| compound | symmetry | case | experiment | theory | remark | highest zone-center phonon frequency [cm⁻¹] |
|---|---|---|---|---|---|---|
| Li<sub>2</sub>YBiTe<sub>4</sub> | P2/m, #10 | - | - | PBEsol | without LO-TO splitting | 218 |
| LaFClI | R3m, #160 | - | - | PET-MAD-S 1.6+D3(BJ) (machine-learned potential) | without LO-TO splitting | 298 |
| LiTiRhPb | F-43m, #216 | +1% uniaxial strain along [001], other dimensions held | - | r²SCAN | without LO-TO splitting | 375 |
| tau-manganese aluminum | P4/mmm, #123 | - | - | LDA | doubtful: it relaxed to a cell whose proportions differ from the given one's by over 8%; without LO-TO splitting | 363 |
| LuTaN<sub>2</sub> | P6<sub>3</sub>/mmc, #194 | - | - | MACE-MPA-0 (machine-learned potential) | without LO-TO splitting | 675 |
| CoPd<sub>3</sub>Si<sub>8</sub> | Pm-3m, #221 | - | - | PBEsol | without LO-TO splitting | 396 |
| Ca<sub>2</sub>MgCo<sub>2</sub> | Immm, #71 | - | - | PBEsol | without LO-TO splitting | 297 |
| TaReS<sub>3</sub>Te | P3m1, #156 | - | - | rVV10 | without LO-TO splitting | 378 |
| TaS2 | R-3m | -2.4% uniaxial strain along [1-100] | unstrained TaS2 (2H, P63/mmc): highest zone-centre phonon = 404 cm⁻¹ (single crystal, 300 K, Raman spectroscopy) | LDA | without LO-TO splitting | 386 |
| ZnMoPt<sub>6</sub> | P4/mmm, #123 | - | - | PBEsol | without LO-TO splitting | 216 |
| ordered Hg<sub>0.4</sub>Zn<sub>0.6</sub>S<sub>0.2</sub>Se<sub>0.8</sub> | R3m, #160 | - | - | r²SCAN | without LO-TO splitting | 313 |
| MgIrGa | I4mm, #107 | +1% biaxial strain in the (001) plane | - | HSE06 | without LO-TO splitting | 329 |
| PbClI | P3m1 | - | - | r2SCAN+rVV10 | without LO-TO splitting | 153 |
| FeCo<sub>2</sub>Mg<sub>4</sub> | I4/mmm, #139 | on the lattice of FeCo2Al4 | - | MACE-MPA-0 (machine-learned potential) | without LO-TO splitting | 464 |
| PtSeO<sub>4</sub> | I-4, #82 | - | - | r²SCAN | without LO-TO splitting | 770 |
| Sr<sub>2</sub>PdTeO<sub>6</sub> | C2/m, #12 | - | - | PET-OMAD-S (machine-learned potential) | without LO-TO splitting | 663 |
| PrRhSi | P4/nmm, #129 | - | - | PET-OMat-S (machine-learned potential) | without LO-TO splitting | 321 |
| BaZn2N2 | P-3m1 | - | - | r²SCAN | without LO-TO splitting | 474 |
| PtTe | R-3m | +2.4% uniaxial strain along [1-100] | PtTe (R-3m): highest zone-centre phonon = 185.1 cm⁻¹ (film, Raman) | rev-vdW-DF2 | without LO-TO splitting | 169 |
| TaCr<sub>2</sub> | Fd-3m, #227 | -1% uniaxial strain along [111] | - | PBEsol | without LO-TO splitting | 424 |
| Cs<sub>2</sub>AuGaH<sub>6</sub> | Cm, #8 | - | - | r²SCAN | without LO-TO splitting | 2083 |
| CaMoO4 | P21/c | - | CaMoO4 (I41/a): highest zone-centre phonon = 879 cm⁻¹ (spontaneous Raman) | PBEsol | without LO-TO splitting | 962 |
| Au<sub>4</sub>O<sub>3</sub> | I4<sub>1</sub>/amd, #141 | - | - | PBEsol | without LO-TO splitting | 568 |
| cinnabar-type cadmium telluride | P3<sub>1</sub>21, #152 | -0.5% uniaxial strain along [1-100] | unstrained CdTe (F-43m): highest zone-centre phonon = 141 cm⁻¹ (Raman scattering) | LDA | without LO-TO splitting | 189 |
| YHf<sub>2</sub>N<sub>3</sub> | P-3m1, #164 | +1% uniaxial strain along [0001] | - | r²SCAN | without LO-TO splitting | 522 |
| NbNiCo<sub>4</sub> | F-43m, #216 | - | - | PET-OMat-S (machine-learned potential) | without LO-TO splitting | 378 |
| ZnHgSn2O6 | R3 | - | - | PBEsol | without LO-TO splitting | 668 |
| TaIr<sub>2</sub>Cu | I4/mmm, #139 | -1.6% biaxial strain in the (001) plane | - | PBEsol | without LO-TO splitting | 204 |
| TaVGa | Imma, #74 | - | - | HSE06 | without LO-TO splitting | 405 |
| α-SrSiO3 | C2/c | +1.6% biaxial strain in the (100) plane, other dimensions held | - | HSE06 | without LO-TO splitting | 1137 |
| Y<sub>2</sub>ZrO<sub>3</sub> | I4/mmm, #139 | - | - | HSE06 | without LO-TO splitting | 475 |
| LaPtAu<sub>2</sub> | I4/mmm, #139 | - | - | PBEsol | without LO-TO splitting | 152 |